First-principles data

Crystal  Space group  System  observed  Functional  Remark  Result
orthorhombic CaLiN  Pnma  -  -  PET-OMAD-S+D3(BJ) (machine-learned potential)  -  average lattice thermal conductivity at 300 K 9.990 W m⁻¹ K⁻¹; isotopically pure lattice thermal conductivity κ_pure at 300 K, averaged over x, y and z 10.17 W m⁻¹ K⁻¹
TiAgCuSn  F-43m  -  -  LDA  -  theoretical energy gap 0.00 eV
rhombohedral CeRbS2  R-3m  -  -  PBEsol+U  -  largest on-site spin moment 0.989 μ_B
orthorhombic SnPbTe2  Pmmn  -  -  r²SCAN  -  V/N 33.6 Å³/atom
tetragonal VZnAgS4  I-4  -  -  r²SCAN  -  electron band mass 0.52 m_0
tetragonal Cu5RhPt2  I4/mmm  -  -  r²SCAN  -  E_form -0.08 eV/atom
trigonal VW2Nb2C5  P3m1  -  -  PBEsol  -  ρ(300 K) 53.3 uOhm cm
VCo5  Cmmm  -  -  r²SCAN  doubtful; without LO-TO splitting  highest Γ-point phonon frequency 260 cm⁻¹
tetragonal ScYAs2O8  I-4m2  -  -  LDA  -  V/N 11.9 Å³/atom
Li2CaMgBr4Cl2  P1  -  -  r²SCAN  -  Br–neighbour distance averaged over the 4 closest atoms 2.764 angstrom
tetragonal AlGa2N3  I-4m2  pressure: 10 GPa  AlGa2N3 (alloy, P63mc): band gap 4.09 eV (film, photoluminescence peak)  B3LYP  -  theoretical energy gap 4.57 eV
triclinic PdSe2Br6  P-1  pressure: 4 GPa  -  r²SCAN+D3(BJ)  -  V/N 25.6 Å³/atom
tetragonal RhSrGe2Si  I4mm  -  -  r²SCAN  -  E_form -0.60 eV/atom
trigonal IrKTe2  P-3m1  -  -  r²SCAN  -  hole conductivity effective mass (directional harmonic mean) 1.271 m_0
monoclinic AlGa3N3Sb  Cm  +2.4% (001) biaxial strain  -  r²SCAN  -  cell parameter a 7.233 angstrom; unit cell dimension b 7.156 angstrom; cell length c 5.785 angstrom; crystal density 5.625 g/cm3; average nearest-neighbor distance 2.037 angstrom; d_min(Sb–first shell) 2.476 angstrom
Na2LiSb  P63/mmc  -  -  PBEsol  -  electron band mass 0.11 m_0
tetragonal Be2SrPAs  I4mm  -  -  PET-OMAD-S (machine-learned potential)  -  elastic stiffness constant C44 23.43 GPa; Poisson's ratio (Voigt–Reuss–Hill average) 0.306; polycrystalline longitudinal elastic wave velocity v_l 5.322 km/s; aggregate shear-wave velocity V_S 2.814 km/s; Debye temperature (elastic) 363.3 K
Ge3SeTe2  P3m1  +1.2% biaxial strain in the (0001) plane  -  HSE06  -  cell parameter a 4.147 angstrom; cell length c 10.60 angstrom; crystal density 5.808 g/cm3; average nearest-neighbor distance 2.774 angstrom; d_min(Se–first shell) 2.692 angstrom; maximum first-shell Se–neighbour separation r_max 3.146 angstrom
monoclinic Li2KCs3P2  Pm  shear strain of +1.12% between the [001] and [010] directions  -  AM05  -  strain energy 0.091 meV/atom; shear stress τ 0.073 GPa
orthorhombic Ti2BiLiO6  Pmm2  -  -  SevenNet-l3i5 (machine-learned potential)  without LO-TO splitting  highest Γ-point phonon frequency 769 cm⁻¹
tetragonal AgY2Li  P4/mmm  -  -  PBEsol  -  N(E) within ~0.2 eV of E_F 0.886 states/eV per atom; mean Fermi speed 3.299 10⁵ m/s; Hill shear modulus 25.71 GPa; isotropic Young's modulus in the Voigt–Reuss–Hill (VRH) scheme 65.12 GPa; elastic stiffness constant C11 74.42 GPa; elastic stiffness constant C12 39.61 GPa
Sn3Pb3Si2  P3m1  +1% biaxial strain in the (0001) plane  -  LDA  -  N(E) within ~0.2 eV of E_F 0.170 states/eV per atom; strain energy 1.948 meV/atom; mean biaxial stress (tension positive) 0.976 GPa
Y2PdGe  Amm2  -  -  HSE06  -  E_form -1.05 eV/atom
tetragonal MnTa2  I4/mmm  -  -  PET-OMat-S (machine-learned potential)  -  softest optical mode frequency at q = 0 (negative if unstable) 145.4 cm⁻¹
Ta2ZnC  R3m  -  -  PET-OMat-S (machine-learned potential)  -  softest optical mode frequency at q = 0 (negative if unstable) 98.64 cm⁻¹
cubic NbRu3N4  Pm-3m  -  -  GAM  doubtful  softest optical mode frequency at q = 0 (negative if unstable) -334.6 cm⁻¹
Tl2CdZnF6  P4/mmm  at 8 GPa  -  HSE06+BSE  -  n(589 nm) with excitonic effects 1.966
monoclinic PbSi3  C2/m  -  -  r²SCAN  without LO-TO splitting  highest Γ-point phonon frequency 504 cm⁻¹
orthorhombic Cd2MgSe3  Cmc2_1  -1% (001) biaxial strain  -  HSE06  -  V/N 27.8 Å³/atom
rhombohedral NiIr4  R-3m  -  -  r²SCAN  -  V/N 13.6 Å³/atom
cubic manganese aluminum  Pm-3m  (110)-plane biaxial strain: +1.6%, cell clamped out of plane  -  optPBE-vdW  -  softest optical mode frequency at q = 0 (negative if unstable) 299.5 cm⁻¹
rhombohedral Sc4Ba3O9  R-3m  -  -  PBEsol  without LO-TO splitting  highest Γ-point phonon frequency 723 cm⁻¹